First-principles data

DFT-PBE gives a thin film exposing the (111) face of MgZr3 (film thickness ~10 Å) a density of states within about 0.2 eV of the Fermi energy of 1.251 states/eV per atom.
DFT (LDA) predicts that a (11-20) slab of PtCuAl3 (P3m1) (8.5 Å thick) has a calculated bandgap energy of 0.00 eV.
PBEsol+D3(BJ) gives a (11-20) slab of HgZnSeTe (P3m1) (6.5 Å thick) a calculated bandgap energy of 1.37 eV.
WC predicts that the (110) surface of LiZnP (F-43m) (18.3 Å film) has a surface energy of 0.78 J/m^2.
PBEsol+D3 gives a two-dimensional (2D) nanosheet of In2TeSe (P63mc) (1L nanosheet) a me* of 0.18 m0.
DFT-PBE gives Bi_Mo in TaWMoN3 (R3) (substituted fraction x = 1/4) a density of states within about 0.4 eV of the Fermi energy of 0.414 states/eV per atom.
In the lab, SnO2 (rutile, P42/mnm) shows an ionisation energy of 8.5 eV. PBE+D3(BJ) predicts that the (100) surface of rutile SnO2 (P42/mnm) (7.2 Å film) has an ionization potential (IP) of 8.02 eV.
DFT (LDA) predicts that Hg_Ga (site 1 of 4) in Ga6AsSb5 (Pmm2) (substituted fraction x = 1/12) (remark: doubtful: it includes the strain energy of another functional's geometry) has an energy of substitution of 0.74 eV.
PET-OMat-S (machine-learned potential) gives a (111) slab of Ag3Pt (Pm-3m) (4.6 Å thick) a surface energy of 0.94 J/m^2.
DFT-PBE predicts that the (100) surface of WFeCo2P2 (Pmn21) (3.6 Å film) has a density of states within about 0.2 eV of the Fermi energy of 0.997 states/eV per atom, a degree of spin polarisation around EF of -29.55 % and a max. atomic spin moment ms of 2.266 μB.
DFT-PBE gives a (100) slab of tetragonal CsO2 (6.7 Å thick) a density of states within about 0.2 eV of the Fermi energy of 2.325 states/eV per atom.
rev-vdW-DF2 predicts that a two-dimensional (2D) nanosheet of TiCrCl6 (R3) (1L nanosheet) has a max. atomic spin moment ms of 2.987 μB.